Q: What does HSE06+D3 give for tetragonal Ag₃PS₄ (space group I4̄2m)?
A: The computed band gap is 2.27 eV.
In experiments on Ag3PS4 (Pmn21), the band gap is 2.43 eV (powder, diffuse reflectance).

Task: estimate the r2SCAN meta-GGA result for NaTlBr4 (space group I-42m).
Answer: electronic permittivity 3.42

Q: What does r2SCAN meta-GGA give for orthorhombic GeOsS (space group Pmn2₁)?
A: The electronic permittivity by r2SCAN is 17.15.

Q: What does a learned potential, at 300 K with vibrations, on a structure that the potential relaxed and DFT didn't give for orthorhombic La₂Pd₃Ge₄ (space group Cmcm)?
A: The volume at 300 K with vibrations by a learned potential is 19.91 Å³ per atom.

Q: What does r2SCAN meta-GGA give for orthorhombic CsCaAlTe₃ (space group Cmcm)?
A: The electronic permittivity by r2SCAN is 4.93.

Q: What does optB86b-vdW give for rhombohedral HgBr (space group R3̄m)?
A: The volume is 37.4 Å³ per atom.
In the lab, HgBr (I4/mmm) shows a volume of 30.00 Å³/atom (diffraction).

Q: What does r2SCAN+U give for monoclinic WO₂?
A: The net moment is 0.00 μB per atom.

Task: estimate the r2SCAN meta-GGA result for rhombohedral CsTl₃I₄ (space group R3̄m).
Answer: density 5.51 g/cm³, energy above competing phases 9 meV/atom and cohesive energy 2.50 eV/atom

Task: estimate the r2SCAN meta-GGA result for hexagonal Zr₃IrPt₂Ga₃ (space group P6̄2m).
Answer: energy of formation -1.03 eV per atom

Q: What does r2SCAN meta-GGA give for rhombohedral Ba₂NH (space group R3̄m)?
A: The volume is 24.0 Å³ per atom.
As measured, it has a volume of 23.97 Å³/atom (293 K, diffraction).

Task: estimate the r2SCAN meta-GGA result for Bi2Ge3O9 (space group P63/m).
Answer: static permittivity 10.8
As measured, Bi2Ge3O9 (P63/m) has a static permittivity of 9.7 (polycrystal, microwave dielectric measurement).

Q: What does HSE06+D3 give for orthorhombic CdIBr (space group Pmc2₁)?
A: The computed band gap is 3.40 eV.